Compound; Symmetry; Case; experimental value; Functional; Remark; Result
sodium tin bromide; #36; -; -; r2SCAN+rVV10; -; lowest q = 0 optical phonon frequency ν_opt (minus sign if imaginary) 30.08 1/cm
Ca₅Sr₃As₄; #5; -; -; SCAN+rVV10; -; volume per atom 29.1 Å³/atom
MgCa₂O₃; #164; -; -; MACE-MPA-0 (machine-learned potential); -; "second-order elastic constant C44 78.55 GPa; isotropic Poisson ratio (VRH) 0.231; longitudinal sound velocity v_l (polycrystalline) 8.008 km/s; aggregate shear-wave velocity V_S 4.737 km/s; θ_D^el 671.8 K"
Zn₂MgS₂Se; #156; -; -; PET-OMat-S (machine-learned potential); -; volume per atom 22.3 Å³/atom
lutetium niobate; #13; -; -; PBEsol; -; volume per atom 11.6 Å³/atom
In₄Zn₄SrBa₃; #6; -; -; PBEsol; -; "longitudinal sound velocity v_l (polycrystalline) 3.019 km/s; aggregate shear-wave velocity V_S 1.650 km/s; θ_D^el 181.8 K"
wurtzite-derived Mg₂PN₃; -; +1% axial strain along [001] at fixed cross-section; unstrained Mg2PN3 (Cmc21): band gap = 5.0 eV (powder, diffuse reflectance); HSE06; -; computed bandgap 5.02 eV
NiPt₂Ru₃; #123; -0.75% (100) biaxial strain; -; mBEEF; -; "near-Fermi-level density of states (DOS, window half-width ≈ 0.2 eV) 1.083 states/eV per atom; ΔE vs. the undeformed cell 3.014 meV/atom; mean in-plane normal stress in the tension-positive convention -4.116 GPa"
Cu₄CaBaSi₄; #65; -; -; HSE06; -; "near-Fermi-level density of states (DOS, window half-width ≈ 0.2 eV) 0.310 states/eV per atom; Voigt–Reuss–Hill shear modulus 50.18 GPa; VRH Young's modulus 125.3 GPa; isotropic Poisson ratio (VRH) 0.249; longitudinal sound velocity v_l (polycrystalline) 5.428 km/s; aggregate shear-wave velocity V_S 3.140 km/s"
MgCa₂TeO₆; #12; -; -; PBEsol; without LO-TO splitting; highest Γ-point phonon frequency 744 1/cm
ZnAgCuSiS₄; #82; -; -; r2SCAN0; -; volume per atom 19.4 Å³/atom
NiMn₃Lu₂Si₄; #21; -; -; PBEsol+DMFT; -; "largest screened d-shell local moment in the paramagnetic phase 1.716 μ_B; highest instantaneous on-site magnetic moment of the d electrons 2.459 μ_B"
TiBaAs₂; #194; -; -; PBEsol; -; "near-Fermi-level density of states (DOS, window half-width ≈ 0.2 eV) 0.288 states/eV per atom; Voigt–Reuss–Hill shear modulus 34.81 GPa; VRH Young's modulus 89.28 GPa; second-order elastic constant C11 93.14 GPa; second-order elastic constant C12 45.28 GPa; second-order elastic constant C13 55.93 GPa"
KF2; R-3m; -; -; PBEsol; -; static k value 7.5
SnGe₃S₄; #6; -2.4% (001) biaxial strain; -; r2SCAN+rVV10; -; "lattice parameter a 4.325 Å; lattice constant b 3.605 Å; unit cell dimension c 10.84 Å; D_calc 4.565 g/cm^3; nearest-neighbor distance averaged over all atoms 2.441 Å; min. Sn–1NN distance 2.592 Å"
In₃AlMn₄; #139; -; -; MACE-MPA-0 (machine-learned potential); -; "Voigt–Reuss–Hill shear modulus 41.66 GPa; VRH Young's modulus 107.3 GPa; highest phonon frequency at q = 0 for the cell used in the calculation 239.5 1/cm; formation energy referenced to the P4/mmm phases of MnAl and MnIn 54.27 meV/atom; isotropic Poisson ratio (VRH) 0.287; longitudinal sound velocity v_l (polycrystalline) 4.350 km/s"
InYTe₂; #38; -; -; MS-PBEl; -; computed bandgap 0.00 eV
Zn₃BeTe₄; #115; -2.4% (100) biaxial strain; -; r2SCAN+D3(BJ)-ATM; -; "orientationally averaged electronic relative permittivity ε_r,∞ 7.612; static refractive index n(0) averaged over directions 2.759"
Ge₅S₂Se₃; #139; -; -; HSE06; -; computed minimum direct band gap 0.264 eV
LaScCN2O2; P3m1; on the lattice of LaYCN2O2; -; HSE06+BSE; doubtful; "binding energy of the first direct exciton 0.489 eV; real part of the complex refractive index at 589 nm with excitonic effects 2.188"
W₃TaTi₂; #156; -; -; optB88-vdW; -; near-Fermi-level density of states (DOS, window half-width ≈ 0.2 eV) 1.103 states/eV per atom
YInSe3; R3c; -; -; r2SCAN; -; "orientationally averaged electronic relative permittivity ε_r,∞ 8.358; static refractive index n(0) averaged over directions 2.891"
MgB₂SiO₆; #148; -; -; PBEsol; -; "lowest q = 0 optical phonon frequency ν_opt (minus sign if imaginary) 284.7 1/cm; orientationally averaged electronic relative permittivity ε_r,∞ 3.187; static refractive index n(0) averaged over directions 1.785; double refraction (n_e − n_o) -0.111"
CaGeI₄; #12; -; -; r2SCAN+rVV10; -; lowest q = 0 optical phonon frequency ν_opt (minus sign if imaginary) 15.99 1/cm
Mg₃Se₂Te; #44; -; -; WC; -; bulk modulus B 44 GPa
delafossite CuScO₂; #166; -2.4% axial strain along [11̄00] at fixed cross-section; unstrained CuScO2 (3-layer polytype, R-3m): optical gap = 3.88 eV (powder, UV-vis absorption spectra); HSE06; -; computed minimum direct band gap 3.612 eV
Ag₄ZrY; #65; -; -; r2SCAN-L; -; computed bandgap 0.00 eV
Ta4Mo; R-3m; -; -; PBEsol; without LO-TO splitting; highest Γ-point phonon frequency 208 1/cm
tantalum phosphide; #109; +1.6% (001) biaxial strain; -; r2SCAN; -; volume per atom 16.0 Å³/atom
NiRuLaP₂; #119; -; -; MACE-MPA-0 (machine-learned potential); -; enthalpy of formation -0.97 eV atom⁻¹
trigonal selenium; -; (112̄0) biaxial strain, ε_∥ = +1.6%, ε_⊥ = 0; unstrained Se (P3221): smallest direct gap = 1.95 eV (at an unstated temperature); LDA; -; computed minimum direct band gap 0.759 eV
ZrCuGe2; P4/nmm; -; -; rev-vdW-DF2; -; volume per atom 16.9 Å³/atom